Computed values

With PBEsol, we obtain for a neutral vacant Ca site in MoCaSr2N4 (space group Pmn21) (supercell of 32 atoms) a net magnetic moment of the simulation cell (spin only) of 2 Bohr magnetons and a largest atomic spin magnetic moment of 0.205 Bohr magnetons. Measurements on BiMnNa (P4/nmm) find an ordered moment of 4.5 μB (powder, for Mn, 16 K, neutron diffraction). Calculations on BiMnNa (space group P4/nmm) with PBE0 yield a calculated largest Eg near the Fermi energy of 1.795 eV, a calculated gap between the highest occupied and lowest unoccupied levels of 1.795 eV and a largest atomic spin magnetic moment of 4.430 Bohr magnetons. With r2SCAN, we obtain for the (110) facet of PdRuLa2 (space group Fm-3m) (t_film = 7.5 Å) a vacuum work function of 3.16 eV. With r2SCAN, we obtain for the (11-20) facet of CuSrO6I (space group P312) (t_film = 7.7 Å) an avg. NN distance rNN of 1.901 Å, a distance between the top and bottom atomic planes of the slab of 7.085 Å and a minimum interatomic distance of 1.760 Å. Calculations on a neutral C vacancy (site 1 of 2) in SnGe13C2 (space group Cm) (48-atom cell) with rev-vdW-DF2 yield an electronic DOS in a window of about ±0.4 eV centered on the Fermi energy of 0.167 states/eV per atom. With r2SCAN-L, we obtain for neutral antisite Ti on the Zr sublattice in Ni4TiZr2Sb4 (space group I-42m) (33-atom cell, chemical potentials of the pure elements) (remark: doubtful: it includes the strain energy of another functional's geometry) an E_f of 0.35 eV. With PBEsol, we obtain for a substitutional Nb impurity at the Co site in AlCoMn2 (space group F-43m) (site fraction 1/8) (remark: doubtful) a substitution energy of 2.11 eV. Calculations on V3Ru3Ga2 (space group R3m) with r2SCAN+rVV10 yield an electronic DOS in a window of about ±0.2 eV centered on the Fermi energy of 0.553 states/eV per atom.